DFT results

Within rSCAN, NaYCo4O8 [F-43m] (remark: doubtful: it includes the strain energy of another functional's geometry) is found to have a formation energy of -1.77 eV/atom. GeI2La2 [R-3m] (at 4 GPa) was studied in rev-vdW-DF2, where its volume equals 33.2 Å³/atom. When GeI2La2 (R-3m) at ambient pressure is measured, the volume is 37.51 Å³/atom (diffraction). Fe4NiPt4 [I4/mmm] was studied in HSE06 (remark: doubtful: it includes the strain energy of another functional's geometry), where its formation energy equals -0.36 eV/atom. Ga2Pu [P6/mmm] (+2.25% biaxial strain in the (11-20) plane, other dimensions held) was studied in r²SCAN, where its density of states within about 0.2 eV of the Fermi level equals 1.034 states/eV per atom, its mean Fermi velocity equals 2.290 10⁵ m/s, its spin polarisation near the Fermi level equals 50.03 %, its largest spin moment on one atom equals 5.352 μB, its energy relative to the unstrained cell equals 9.434 meV/atom and its mean in-plane stress, positive in tension equals 3.490 GPa.